Calculated properties

VNbC2 [R-3m], (10-10) surface plane, 5.3 Å film by PET-MAD-S 1.6 (machine-learned potential) => γ_surf 3.45 J/m2
TaTi2Se6 [C2/m], sheet, 2 layers by optB86b-vdW => electronic density of states near the Fermi level (within about 0.2 eV) 0.465 states/eV per atom
Ga3AsSb2 [P3m1], (11-20) surface plane, 4.3 Å film by PBEsol (remark: doubtful: it includes the strain energy of another functional's geometry) => γ_surf 0.49 J/m2
L10 PtPd, neutral Pd vacancy, under -0.5% of biaxial strain in the (001) plane, 32-atom cell by PBEsol => electronic density of states near the Fermi level (within about 0.4 eV) 1.457 states/eV per atom
ScInAl2O6 [R3], neutral In vacancy, 40-atom cell by LAK => total magnetic moment per cell 3 Bohr magnetons, largest atomic spin magnetic moment 0.536 Bohr magnetons
AuCuSb [Pmm2], (010) surface plane, 10.5 Å film by PBEsol => γ_surf 0.77 J/m2
Bi2O2Se [I4/mmm], (101) surface, 3.7 Å film by HSE06@PBE => electron affinity (EA) 3.23 eV
HfSnS2Se2 [P2/m], ultrathin sheet, 4 layers by PBE+D3(BJ) => mean nearest-neighbour (NN) spacing 2.600 angstrom, thickness d from the bottommost to the topmost atom 21.37 angstrom, mean interlayer d-spacing 6.025 angstrom
ordered ZnSn0.5Si0.25Ge0.25N2 [P1] by LDA => harmonic mean of the directional hole effective masses 0.525 m₀
NiSi [Pmmn], (100) surface plane, 9.0 Å film by PW91 => electronic density of states near the Fermi level (within about 0.2 eV) 0.394 states/eV per atom
ordered BiSbSe1.5Te1.5 [Cm] by PBE => a-axis lattice constant 21.26 angstrom, lattice constant b 4.257 angstrom, c-axis length 7.397 angstrom, density 6.391 g/cm^3, mean nearest-neighbour (NN) spacing 2.912 angstrom, conventional unit-cell parameter β 96.02 degrees
MgSc2Ga2 [P4/mbm] by PBEsol => a-axis lattice constant 7.214 angstrom, c-axis length 3.726 angstrom, density 4.345 g/cm^3, mean nearest-neighbour (NN) spacing 2.688 angstrom, separation of the closest pair of atoms 2.516 angstrom [experimental value: a = 7.158, c = 3.917 Å (293 K, diffraction)]
Ga2AlP2As [P3m1], (11-20) surface plane, 7.9 Å film by HSE06@PBE => theoretical min. direct gap 2.251 eV
gamma-InSe, ultrathin sheet, 3 layers by HSE06 => theoretical band gap E_g 1.46 eV [experimental value: InSe (R3m): band gap 1.47 eV (nanostructure, 5 layers, 300 K, Photoluminescence)]
4Hc-TaSe2 [P63mc], sheet, 3 layers by rev-vdW-DF2 => electronic density of states near the Fermi level (within about 0.2 eV) 0.782 states/eV per atom
PbHgS2 [R3m], (11-20) surface plane, 4.1 Å film by r2SCAN => E_vac − E_VBM 5.41 eV
RhCo4 [Immm], (010) surface plane, 5.2 Å film by PBEsol => work function Φ 4.85 eV
Be2AlGa3O8 [Pm] by PBE => E_form -2.26 eV atom⁻¹
In3Se2S [Cm] by PBE+D3(BJ) => E_form -0.52 eV atom⁻¹
NbZrN2 [P-6m2] by PET-MAD-S 1.6 (machine-learned potential) => E_form -1.66 eV atom⁻¹
SnMoO5 [P21/m], ultrathin sheet, 1 layer by HSE06@PBE => theoretical min. direct gap 4.741 eV
ThRhAl [P31m], neutral B interstitial, 27-atom cell by r2SCAN => electronic density of states near the Fermi level (within about 0.4 eV) 0.573 states/eV per atom
IrNi3Si4 [Pm], neutral Ir interstitial, 32-atom cell by PBE => max. displacement of host atoms 0.449 angstrom
B-Ta2O5 [C2/c] by SCAN (remark: doubtful: it includes the strain energy of another functional's geometry) => E_form -3.10 eV atom⁻¹ [experimental value: Ta2O5 (β): formation enthalpy -489 kcal/mol (powder, 298.15 K, combustion bomb calorimetry)]